Calculated properties

PBEsol gives Pb₄C₃Ge (P-4m2) (biaxially strained by -3% in the (001) plane) an a of 3.724 Å, a c-axis lattice parameter of 12.30 Å, a ρ_calc of 9.124 g cm⁻³, a mean distance to the closest neighbouring atom of 2.359 Å, a min. Ge–1NN distance of 2.824 Å and a first-shell Ge bond distance (max.) of 2.824 Å.
PBE gives cubic perovskite lanthanum aluminate (ε_[111] = +1.6%, uniaxial) a strain energy of 3.025 meV/atom and a uniaxial tensile stress (negative in compression) of 5.462 GPa.
PBE predicts that GaSc₄Al₂N₇ (I4mm) has a mean atomic volume of 10.6 A^3/atom.
When unstrained ZnO (P63mc) is measured, the electron mass is 0.24 mₑ. RPBE gives rock-salt ZnO (Fm-3m) (-1.6% biaxial strain in the (001) plane) an effective mass of electrons of 0.21 m_e.
PBEsol predicts that aluminum tantalate (C2/m) (biaxially strained by -3% in the (001) plane) has a first-shell Ta bond distance (max.) of 2.311 Å and a strain component in the direction normal to (001) of 1.927 %.
PBE gives Mn₆NiAlC₂ (P4/mmm) (remark: doubtful: it includes the strain energy of another functional's geometry) an E_f of -0.07 eV per atom.
MACE-MPA-0 (machine-learned potential) predicts that ordered Zn₀.₅Cd₀.₅SnO₃ (R3) has a bulk modulus B0 of 129 GPa.
PBE gives cesium dihydrogen arsenate (P2₁/m) (+1% strain along [100], no Poisson relaxation) an effective mass of electrons of 0.56 m_e.
PBEsol gives GaAl₂As₃ (P3m1) a calculated E_gap of 1.06 eV.
r2SCAN predicts that IrPt₃Si₄ (Pm) (biaxially strained by +2.4% in the (010) plane, cell otherwise fixed) has a mean distance to the closest neighbouring atom of 2.428 Å, a min. Ir–1NN distance of 2.420 Å and a first-shell Ir bond distance (max.) of 3.018 Å.
In the lab, unstrained CoSi2 (C1, Fm-3m) shows a density of 4.98 g/cm³. LDA gives fluorite-type cobalt disilicide (ε_[110] = +1.5%, uniaxial) a ρ_calc of 5.184 g cm⁻³, a mean distance to the closest neighbouring atom of 2.283 Å, a min. Co–1NN distance of 2.283 Å, a first-shell Co bond distance (max.) of 2.293 Å and an avg. transverse strain εT of -0.471 %.
PBE predicts that BaSrTi2O6 (P4/mmm) (+1.5% uniaxial strain along [001], other dimensions held) has an effective mass of electrons of 0.61 m_e.
SevenNet-0 (machine-learned potential) gives MgCd₅S₃Se₃ (P3m1) (remark: without LO-TO splitting) a highest phonon wavenumber at q = 0 (without LO–TO splitting) of 318 1/cm.
rev-vdW-DF2 predicts that ScGaSe₂Te (R3m) has an E_f of -0.93 eV per atom.
HSE06+D3(BJ)-ATM gives ordered YAl₂.₅Ga₀.₅N₄ (P4/mmm) a calculated lowest direct band-gap energy E_dir of 3.105 eV.
SevenNet-0 (machine-learned potential) predicts that FeCoF4 (Cmmm) (-2.4% uniaxial strain along [010]) has a mean atomic volume of 12.4 A^3/atom.
PBE gives LaLuAl₂O₆ (Imm2) an E_f of -3.26 eV per atom.
PET-MAD-S 1.6 (machine-learned potential) predicts that WTi₂VS₈ (Cmm2) (biaxially strained by +1.2% in the (001) plane) has a mean atomic volume of 18.9 A^3/atom.
PBE predicts that Ti₃VGe₄Si₄ (Imm2) has a density of states N(E) averaged over approximately EF ± 0.4 eV of 0.689 states/eV per atom.
PBEsol gives RhSn (P6₃/mmc) a min. optical phonon freq. at Γ (imag. as negative) of 138.1 1/cm.
PBEsol predicts that cubic Ba₂BiTaO₆ (ε_[001] = -1.5%, uniaxial) has a hole eff. mass (directional harmonic avg.) of 0.356 m_e.
Experimentally, MgTi2O5 (Cmcm) has a = 3.739, b = 9.719, c = 10.016 Å (powder XRD, on the paper's own axes). Experimentally, unstrained MgTi2O5 (Cmcm) has a density of 3.58 g/cm³. PBE gives karrooite (magnesium dititanate) (Cmcm) (biaxially strained by +0.5% in the (001) plane) an a of 3.774 Å, a cell parameter along the b axis of 9.863 Å, a c-axis lattice parameter of 10.08 Å, a ρ_calc of 3.543 g cm⁻³, a mean distance to the closest neighbouring atom of 1.905 Å and a min. O–1NN distance of 1.819 Å.
PET-OMAD-S (machine-learned potential) gives ordered Mg₀.₂₅Cd₀.₇₅S₀.₅Te₀.₅ (P3m1) (remark: without LO-TO splitting) a highest phonon wavenumber at q = 0 (without LO–TO splitting) of 342 1/cm.
HSE06@PBE predicts that ordered InGa₀.₅Al₀.₅O₃ (P-6m2) (biaxially strained by -0.75% in the (0001) plane) has a calculated lowest direct band-gap energy E_dir of 3.876 eV.
PET-OMAD-S (machine-learned potential) predicts that AlSn₂N (P6₃/mmc) has a min. optical phonon freq. at Γ (imag. as negative) of 27.01 1/cm.
As measured, KI3 (phase not stated) has a formation enthalpy of -78.4 kcal/mol (298 K). PET-OMAD-S (machine-learned potential) predicts that potassium triiodide (I4/mmm) (remark: doubtful: it includes the strain energy of another functional's geometry) has an E_f of -0.80 eV per atom.
LDA predicts that NbSn2 (Fddd) has a first-shell Nb bond distance (max.) of 2.922 Å.
SevenNet-0 (machine-learned potential) predicts that PdNi₇ (Pmmm) (biaxially strained by -0.75% in the (001) plane) has a mean atomic volume of 11.3 A^3/atom.
PBE predicts that Pt4SiGe3 (Pm) (-1.2% biaxial strain in the (001) plane) has a density of states N(E) averaged over approximately EF ± 0.2 eV of 0.473 states/eV per atom, a strain energy of 2.175 meV/atom and a half-trace of the in-plane stress tensor (compression negative) of -1.416 GPa.
MACE-MPA-0 (machine-learned potential) predicts that Pb₂TiNbO₆ (P4/mmm) (remark: without LO-TO splitting) has a highest phonon wavenumber at q = 0 (without LO–TO splitting) of 455 1/cm.
HSE06 predicts that ordered BeTe₀.₅S₀.₅ (P-4m2) has a calculated lowest direct band-gap energy E_dir of 2.421 eV.
MACE-MPA-0 (machine-learned potential) predicts that CaFe₂Se₄ (Fd-3m) (remark: not the ground state) has a min. optical phonon freq. at Γ (imag. as negative) of 60.61 1/cm.